Calculated properties

Sc₃Sb₂S (P3̄m1) by r²SCAN -> net magnetization 0.0 μB per atom
Fe₃GeTe₂ (P6₃/mmc) by r²SCAN+rVV10 -> net magnetization 1.2 μB per atom [expt.: saturation moment per atom 0.7391 μB (2 K, vibrating-sample magnetometry)]